Compound, Space group, Theory, Result, expt.
ZnMnO3, C2/m, r2SCAN+U, largest sphere-integrated spin magnetic moment 2.64 μ_B, -
CoHF₃, #14, r2SCAN+U+rVV10, largest sphere-integrated spin magnetic moment 2.64 μ_B; energy difference E_non-AM − EAM between the most stable non-altermagnetic and altermagnetic orders -0.4 meV per magnetic atom, -
CrPd₂Cu₂, #12, r2SCAN, largest sphere-integrated spin magnetic moment 3.35 μ_B, -
FePd₈Al₂, #71, r2SCAN, largest sphere-integrated spin magnetic moment 3.54 μ_B, -
NiMnSe4, P2/m, r2SCAN+rVV10, largest sphere-integrated spin magnetic moment 3.11 μ_B, -
NpMn₂Si₂, #139, r2SCAN, largest sphere-integrated spin magnetic moment 3.67 μ_B, -
SrRu(BO₃)₂, #148, r2SCAN, largest sphere-integrated spin magnetic moment 1.15 μ_B, -
CeRhIn5, P4/mmm, r2SCAN, largest sphere-integrated spin magnetic moment 0.96 μ_B, "ordered moment = 0.59 μB (tetragonal HoCoGa5-type, single crystal, for Ce, neutron diffraction refinement)"
NaMnPdO4, Imma, r2SCAN+U, largest sphere-integrated spin magnetic moment 3.41 μ_B; avg. spin splitting (VBM − 1 eV to VBM) 0.123 eV; mean spin-splitting energy over the first 1 eV of the unoccupied bands 0.055 eV; energy difference E_non-AM − EAM between the most stable non-altermagnetic and altermagnetic orders 0.0 meV per magnetic atom, -
K₂CoI₃Br, #11, r2SCAN+U+rVV10, largest sphere-integrated spin magnetic moment 2.56 μ_B, -
Ti3CrIr12, P4/mmm, r2SCAN, largest sphere-integrated spin magnetic moment 2.01 μ_B, -
Gd₃InO₆, #148, r2SCAN, largest sphere-integrated spin magnetic moment 6.84 μ_B, -
MnPtZn₂, #139, r2SCAN, largest sphere-integrated spin magnetic moment 3.97 μ_B, -
V4CTe5, C2/m, r2SCAN+rVV10, largest sphere-integrated spin magnetic moment 1.31 μ_B, -
MgCoSb, P4/nmm, r2SCAN, largest sphere-integrated spin magnetic moment 1.04 μ_B, -
Cr₂GeVS₆, #146, r2SCAN, largest sphere-integrated spin magnetic moment 2.68 μ_B, -
Cs₃SrMn₂Br₉, #164, r2SCAN+U+rVV10, largest sphere-integrated spin magnetic moment 4.53 μ_B, -
Ba₃YMo₂O₉, #8, r2SCAN+U, largest sphere-integrated spin magnetic moment 1.01 μ_B, -
Na₂NiIrO₄, #10, r2SCAN+U, largest sphere-integrated spin magnetic moment 1.64 μ_B, -
GdYO₂, #194, r2SCAN, largest sphere-integrated spin magnetic moment 6.91 μ_B, -
Tl₂TcBr₂Cl₄, #139, r2SCAN+rVV10, largest sphere-integrated spin magnetic moment 2.03 μ_B, -
Ba₂MgUSe₅, #36, r2SCAN+rVV10, largest sphere-integrated spin magnetic moment 1.99 μ_B; energy difference E_non-AM − EAM between the most stable non-altermagnetic and altermagnetic orders -8.6 meV per magnetic atom, -
Ca3Co2O7, Cc, r2SCAN+U, largest sphere-integrated spin magnetic moment 2.25 μ_B; energy difference E_non-AM − EAM between the most stable non-altermagnetic and altermagnetic orders -47 meV per magnetic atom, -
LaYRu₄, #160, r2SCAN, largest sphere-integrated spin magnetic moment 0.23 μ_B, -